Simulation summary

Ca2SbBr [No. 225] was studied in PBEsol, where its net magnetization equals 0.0 μB/atom. Within r²SCAN, strontium-doped GaN containing 15 mol% AlN, with a dopant concentration of 10^15.3 cm⁻³, after growth in 10^−2 bar of hydrogen at 1250 °C and anion share 0.6 followed by annealing at 800 °C (remark: hydrogen from H2 or its compound with the anion, whichever gives it the lower chemical potential) is found to have a 300 K Fermi level of 0.512 eV and an acceptor ionisation energy of 0.608 eV. Within r²SCAN+rVV10, KLi3O2 [P-3m1] is found to have a net magnetization of 0.0 μB/atom. KSnCl3 [P212121] was studied in r2SCAN, where its high-frequency dielectric constant ε∞ (r2SCAN) equals 3.42. CsRhPtPb2 [No. 12] was studied in PBE, where its net magnetization equals 0.0 μB/atom. the (101) ReIr surface [No. 51] was studied in r2SCAN, where its vacuum work function equals 4.8 eV. Within r²SCAN, with faces that a learned potential relaxed and DFT didn't, samaria (Sm2O3) [No. 167] is found to have a 5 nm particle formation energy from slabs optimized with a machine learning potential rather than DFT of -3.526 eV atom⁻¹. In experiments on BaSb2O6 (P-31m), the volume is 15.59 Å³/atom (294 K, diffraction). Within r2SCAN, barium antimonate (BaSb2O6) [No. 162] is found to have a cell volume per atom of 16 Å³/atom. Within r2SCAN, LaAlSi3O9 [No. 188] is found to have a heat of formation of -3.2 eV atom⁻¹. Within PBE, BaRh2 [No. 227] is found to have a net magnetization of 0.0 μB/atom. Within r2SCAN, the (10-10) Ba2Rh9B6 surface [No. 191] is found to have a surface energy of 1.6 J m-2. Within r2SCAN, BaMgSiO4 [P63] is found to have a cell volume per atom of 15 Å³/atom.